Simulation summary

According to HSE, BaYNO in No. 123 has a theoretical lowest direct band-gap energy E_dir of 0.923 eV. At the LDA level, Pb₃SnSe₃Te in No. 160 (remark: without LO-TO splitting) shows a highest Γ-point phonon frequency of 154 1/cm. At the r²SCAN level, Sr₂AuP in No. 225 (remark: without LO-TO splitting) shows a highest Γ-point phonon frequency of 152 1/cm. At the MACE-MPA-0 (machine-learned potential) level, MgAg₂PbSe₄ in No. 121 shows a cell volume per atom of 29.0 Å³ per atom. At the HSE level, K₂PbHfTe₄ in No. 10 (at 0.5 gigapascals) shows a frequency of the lowest Γ-point optical mode (negative values denote imaginary frequencies) of 37.51 1/cm. At the optB88-vdW level, Sr2IrCd in Cm shows a formation energy from the elements of -0.23 eV atom⁻¹. At the GGA-PBEsol level, MgCdZnO3 in P3m1 (at 10 GPa) shows a cell volume per atom of 12.3 Å³ per atom. At the r²SCAN level, Cd₂HgSSe₂ in No. 156 shows a cell volume per atom of 27.9 Å³ per atom. At the r²SCAN level, Al₄CO₄ in No. 36 ([001] axis strained uniaxially by +1.5%) (remark: without LO-TO splitting) shows a highest Γ-point phonon frequency of 915 1/cm. At the LDA level, bcc K ((001) biaxial strain, ε∥ = +2%, ε⊥ = 0) shows an in-plane ρλ product of 19.62 10⁻¹⁶ Ω m², an out-of-plane (c-axis) ρλ product of 19.62 10⁻¹⁶ Ω m², a strain energy per atom of 2.351 meV per atom and an average in-plane stress (tensile positive) of 0.308 GPa. According to vdW-DF3-opt2, Ti₂ZrZn in No. 99 has a theoretical Eg of 0.00 eV. According to HSE, GaSb (at 3 gigapascals) has a theoretical lowest direct band-gap energy E_dir of 1.220 eV. In the lab, GaSb (zincblende, F-43m) at ambient pressure shows a band gap of 0.81 eV (4 K). According to PET-OMat-S (machine-learned potential), ZnIn2SnN4 in Pmm2 has a compression modulus of 119 GPa. According to TM, CsCdInBr₂Cl₄ in No. 5 has a theoretical lowest direct band-gap energy E_dir of 3.587 eV. According to LDA, Na2CsNbO4 in I-42m (-3% biaxial strain in the (001) plane) has a cell volume per atom of 16.4 Å³ per atom. At the MACE-MPA-0 (machine-learned potential) level, BaSr2NiSi2O8 in P-3m1 shows a cell volume per atom of 13.5 Å³ per atom. At the r²SCAN level, InAl₅AsSb₅ in No. 156 ((11-20) biaxial strain, ε∥ = +3%, ε⊥ = 0) shows a frequency of the lowest Γ-point optical mode (negative values denote imaginary frequencies) of 32.78 1/cm. At the optB86b-vdW level, Au₂Al in No. 36 shows a D(E) averaged from about 0.2 eV below to about 0.2 eV above EF of 0.269 states/eV per atom. According to r²SCAN, PtPdNi2Si2 in P4mm (+1.6% uniaxial strain along [001]) has an average lateral strain of -0.552 %. At the PET-OMAD-S (machine-learned potential) level, TaNb₂N₃ in No. 38 shows a formation energy from the elements of -1.36 eV atom⁻¹. According to r2SCAN+D4, AgAlS₂ in No. 194 has a formation energy from the elements of -0.92 eV atom⁻¹. According to MACE-MPA-0 (machine-learned potential), Re₅Ga in No. 65 has a cell volume per atom of 15.1 Å³ per atom. According to DD-RSH-CAM, BaGa2B2O7 in R32 has a theoretical Eg of 8.44 eV. At the HSE level, YNi₂GeAs in No. 107 (remark: without LO-TO splitting) shows a highest Γ-point phonon frequency of 263 1/cm.